Computed values

Experimentally, SnSe (orthorhombic (GeS-type, Pnma)) has an ionisation energy of 4.92 eV ((100) face, XPS secondary cut-off). According to mBEEF, a (100)-oriented SnSe surface [I4/m] (film thickness 11.4 Å) has an ionisation energy of 5.40 eV. At the GGA-PBEsol level, Y2Pt4Ga3Si [P-4m2] shows a density of electronic states g(E) within roughly 0.4 eV on either side of the Fermi level of 0.441 states/eV per atom. At the r²SCAN level, a Ga atom occupying a Ge lattice site in ZrBa2GeO6 [Fm-3m] (on 1 of 4 sublattice sites) shows a unit-cell edge length a of 8.118 angstrom, a mean dopant–neighbour distance over the 6 closest atoms of 2.004 angstrom and a relative change in volume per atom of 1.157 %. According to r²SCAN, neutral interstitial C in InPt6Nb [P4/mmm] (32-atom simulation cell) has a displacement d_max of the most displaced host atom of 0.104 angstrom. At the r²SCAN level, InTi3 [Pmmn] shows a density of electronic states g(E) within roughly 0.2 eV on either side of the Fermi level of 0.800 states/eV per atom. According to r²SCAN+D4, ZnSrOTe [P63mc] has a hole effective mass (harmonic mean over directions) of 0.346 m_e. At the SevenNet-0 (machine-learned potential) level, PbSnBeMgP4 [I-4] shows a bulk elastic modulus of 57 GPa. At the PET-MAD-S 1.6 (machine-learned potential) level, a (110)-oriented Zn2Cu4Y3 surface [C2/m] (film thickness 7.8 Å) shows a surface energy per unit area of 1.27 J/m^2. According to HSE, Hg3PbSe4 [I-42m] has a heat of formation of -0.31 eV atom⁻¹. According to r²SCAN+SOC, Ba2ScPd4Sb3 [C222] has a density of electronic states g(E) within roughly 0.4 eV on either side of the Fermi level of 0.540 states/eV per atom. According to optPBE-vdW, the (101) surface of RhAu4 [I4/m] (10.2 Å film) (remark: doubtful) has a density of electronic states g(E) within roughly 0.2 eV on either side of the Fermi level of 0.850 states/eV per atom. At the HISS level, Al4Ga3AuBa2 [P-4m2] shows a density of electronic states g(E) within roughly 0.4 eV on either side of the Fermi level of 0.285 states/eV per atom. At the GGA-PBEsol level, a (110)-oriented In4Rh5Mn surface [P4/mmm] (film thickness 6.7 Å) shows a surface energy per unit area of 1.50 J/m^2. At the GGA-PBEsol level, a neutral N vacancy (next to 3 Cr and 3 V) in CrV2WN4 [P-6m2] (32-atom cell) shows a density of electronic states g(E) within roughly 0.4 eV on either side of the Fermi level of 0.482 states/eV per atom. At the HSE level, Sc3LaAs4Te4 [Pm] shows a heat of formation of -1.21 eV atom⁻¹. According to MS-B86bl, Re7U4Si6 [Im-3m] has a density of electronic states g(E) within roughly 0.4 eV on either side of the Fermi level of 0.841 states/eV per atom. According to PET-MAD-S 1.6 (machine-learned potential), a neutral Ti-on-Al antisite defect (11-fold site) in Al5IrTi [P4/mmm] (28 atoms per supercell, pure elements as reference) has an E_f of 0.15 eV. According to r²SCAN, Mo6Ta [R-3m] has a density of electronic states g(E) within roughly 0.2 eV on either side of the Fermi level of 0.475 states/eV per atom. According to rVV10, an atomically thin sheet of ZrS2Br2 [C2/m] (3-layer) has a cleavage energy Ecl of 0.29 J/m^2. At the GGA-PBEsol level, a (100)-oriented IrZrSi surface [Pnma] (film thickness 9.8 Å) shows a surface energy per unit area of 2.77 J/m^2. According to r²SCAN+D3(BJ)-ATM, Mg substituting for Sn (next to 4 Sn) in SiSn [I-4m2] (1 in 25) has a density of electronic states g(E) within roughly 0.4 eV on either side of the Fermi level of 0.128 states/eV per atom. According to LDA, a Si atom occupying a Ga lattice site in Al5GaLa2 [Amm2] (on 1 of 4 sublattice sites) has a density of electronic states g(E) within roughly 0.4 eV on either side of the Fermi level of 0.307 states/eV per atom. At the PET-MAD-S 1.6+D3(BJ) (machine-learned potential) level, BiHgBaNa [F-43m] shows a softest optical mode frequency at q = 0 (negative if unstable) of 43.35 cm-1. At the GGA-PBEsol level, a (101)-oriented Rh4IrNb5 surface [P4/mmm] (film thickness 5.6 Å) shows a density of electronic states g(E) within roughly 0.2 eV on either side of the Fermi level of 1.105 states/eV per atom. According to mBEEF, In substituting for Mg in Mg2Ni3As [P63/mmc] (1 in 12) has a density of electronic states g(E) within roughly 0.4 eV on either side of the Fermi level of 0.475 states/eV per atom. According to HSE, a (100)-oriented NiPdPtFe surface [I-4m2] (film thickness 5.7 Å) has a theoretical Eg of 0.00 eV. At the LDA level, the (111) surface of L12 AgCu3 [Pm-3m] (4.3 Å film) (remark: doubtful) shows a WF of 5.05 eV. According to HSE, a (11-20)-oriented TiCaSb2 surface [R3m] (film thickness 4.0 Å) has a theoretical Eg of 1.15 eV. According to GGA-PBEsol, a (110)-oriented Rh2FeHf3 surface [P4/mmm] (film thickness 8.8 Å) has a magnetic moment of 0.00 μB/atom. At the TM level, a Sb atom occupying an As lattice site in ScBaAs [P4/nmm] (on 1 of 8 sublattice sites) shows a ΔE_sub of 0.56 eV. According to r²SCAN, a (001)-oriented In2Ag2Au3 surface [P-1] (film thickness 6.6 Å) has a mean NN distance of 2.829 angstrom, a slab thickness between the outermost nuclei of 5.289 angstrom and a shortest interatomic distance of 2.820 angstrom. According to HSE, a neutral Fr vacancy defect in PtFr2Te2 [Immm] (35 atoms per supercell, pure elements as reference) (remark: doubtful: it includes the strain energy of another functional's geometry) has an E_f of 2.11 eV.